First-principles data

| compound | symmetry | case | theory | remark | result | experimental value |
|---|---|---|---|---|---|---|
| orthorhombic MgZnHgTe3 | Imm2 | +2% biaxial strain in the (001) plane, other dimensions held | DFT (r2SCAN) | - | theoretical smallest direct gap 0.994 eV | - |
| Al3In2N3Sb2 | Cm | - | PET-OMAD-S (machine-learned potential) | without LO-TO splitting | highest zone-center phonon frequency 672 cm⁻¹ | - |
| orthorhombic InGa2P3 | Imm2 | - | PET-OMAD-S (machine-learned potential) | - | formation energy -0.32 eV per atom | - |
| hexagonal AlBC | P-6m2 | - | MACE-MPA-0 (machine-learned potential) | - | volume 9.9 Å³ per atom | - |
| trigonal Hf3TaFe8 | P3m1 | - | DFT (PBE) | - | largest spin moment on one atom 1.790 μB | Hf3TaFe8 (P63/mmc): ordered moment 1.02 μB (for Fe, 2 K, neutron powder diffraction) |
| rhombohedral SbBPAs | R3m | - | DFT (PBEsol) | - | lowest optical phonon at the zone centre (negative if imaginary) 57.70 cm⁻¹ | - |
| cubic NdRh3C | Pm-3m | -1.5% biaxial strain in the (001) plane | PET-OMat-S (machine-learned potential) | - | volume 14.9 Å³ per atom | - |
| SiSn | R3m | -0.5% biaxial strain in the (0001) plane | DFT (PBE) | - | volume 28.0 Å³ per atom | - |
| orthorhombic Sr2Pt2Cd | Immm | +2.25% shear strain between [100] and [010] | DFT (PBEsol) | - | density of states within about 0.2 eV of the Fermi level 0.442 states/eV per atom; energy relative to the unstrained cell 1.335 meV/atom; shear stress 0.815 GPa | - |
| hexagonal ZrVN2 | P-6m2 | - | DFT (PBE) | - | elastic constant C33 560.2 GPa; elastic constant C44 104.9 GPa; Drude plasma energy (mean over directions) 3.538 eV; Drude plasma energy (in the basal plane) 3.574 eV; Drude plasma energy (along c) 3.464 eV; resistivity times mean free path, ρλ (mean over directions) 12.76 10⁻¹⁶ Ω m² | - |
| orthorhombic VW3 | Cmmm | +1% biaxial strain in the (001) plane | DFT (PBEsol) | - | theoretical band gap 0.00 eV | - |
| orthorhombic Fe3Ni2 | Immm | - | DFT (r2SCAN) | - | density of states within about 0.2 eV of the Fermi level 0.690 states/eV per atom; spin polarisation near the Fermi level -63.09 %; largest spin moment on one atom 2.924 μB | Fe0.6Ni0.4 (alloy, Fm-3m): ordered moment 2.44 μB (polycrystal, for Fe, 298 K, disordered, neutron scattering) |
| orthorhombic SnGe2SiO8 | Imm2 | - | MACE-MPA-0 (machine-learned potential) | - | volume 10.0 Å³ per atom | - |
| tetragonal MgCoTe2 | P-4m2 | - | MACE-MPA-0 (machine-learned potential) | not the ground state | bulk modulus 38 GPa | - |
| monoclinic ordered Sc0.25Al0.75N | Cm | - | SCAN | - | theoretical smallest direct gap 4.375 eV | - |
| Sc4InN5 | I4/mmm | - | HSE06+D3(BJ)-ATM | - | theoretical band gap 1.26 eV | - |
| orthorhombic Gd2Ir2RhAl9 | Cmcm | - | PBE+U | - | volume 17.0 Å³ per atom | - |
| orthorhombic dinickel germanide | - | -0.75% biaxial strain in the (001) plane | WC | - | density of states within about 0.4 eV of the Fermi level 0.495 states/eV per atom | - |
| LiMgP | P4/nmm | - | PET-OMat-S (machine-learned potential) | - | elastic constant C44 57.65 GPa | - |
| Ruddlesden-Popper Ba2ZrO4 | I4/mmm | +1.5% uniaxial strain along [110] | DFT (PBE) | - | lattice constant a 4.248 Å; lattice constant c 13.52 Å; density 5.855 g/cm³; mean distance to the nearest neighbour 2.274 Å; shortest distance from Zr to its first shell of neighbours 2.123 Å; longest distance from Zr to its first shell of neighbours 2.124 Å | unstrained Ba2ZrO4 (I4/mmm): a = 4.205, c = 13.587 Å (diffraction) |
| triclinic SiGe3N4O2 | P1 | +1.6% uniaxial strain along [010] | DFT (PBE) | - | mean electron effective mass 0.37 electron masses | - |
| W3SnS4Se4 | Pmm2 | - | vdW-DF-cx | - | density of states within about 0.4 eV of the Fermi level 0.228 states/eV per atom | - |
| Hf3Ti5N8 | P2/m | - | DFT (PBEsol) | - | volume 10.1 Å³ per atom | - |
| rhombohedral InGa2Al2As5 | R3m | - | DFT (r2SCAN) | - | formation energy -0.49 eV per atom | - |
| monoclinic HfTi2N3 | P21/m | - | DFT (PBE) | - | longitudinal speed of sound in a polycrystal 7.557 km/s; transverse speed of sound in a polycrystal 4.447 km/s; elastic Debye temperature 672.5 K | - |
| NaCl-type cerium monoantimonide | - | +2% biaxial strain in the (001) plane | DFT (PBEsol) | - | mean Fermi velocity 0.636 10⁵ m/s; largest spin moment on one atom 0.746 μB; energy relative to the unstrained cell 11.74 meV/atom; mean in-plane stress, positive in tension 2.963 GPa | unstrained CeSb (magnetically ordered phases, Fm-3m): ordered moment 2 μB (for Ce, quoted from earlier experiments) |
| MgHg3O4 | Pm | - | SevenNet-0+D3(BJ) (machine-learned potential) | - | lowest optical phonon at the zone centre (negative if imaginary) 14.13 cm⁻¹ | - |
| CdCl2-type anhydrous magnesium chloride | - | - | DFT (LDA) | - | elastic constant C33 34.34 GPa; elastic constant C44 8.21 GPa; Poisson's ratio (Hill average) 0.274 | - |
| trigonal Sc2InN3 | P-3m1 | -2% biaxial strain in the (10-10) plane | DFT (PBEsol) | - | hole mass (harmonic mean over directions) 0.400 m_e; energy relative to the unstrained cell 13.27 meV/atom; mean in-plane stress, positive in tension -9.492 GPa | - |
| rhombohedral In2NAs | R3m | +1.5% biaxial strain in the (11-20) plane | DFT (PBE) | - | lattice constant a 3.959 Å; lattice constant c 20.32 Å; density 5.837 g/cm³; mean distance to the nearest neighbour 2.330 Å; shortest distance from N to its first shell of neighbours 2.198 Å; longest distance from N to its first shell of neighbours 2.375 Å | - |
| trigonal TiMoSTe3 | P3m1 | -0.75% uniaxial strain along [0001] | rev-vdW-DF2 | - | volume 24.3 Å³ per atom | - |
| orthorhombic HfOHCl | Pmm2 | - | BLYP | - | volume 15.4 Å³ per atom | - |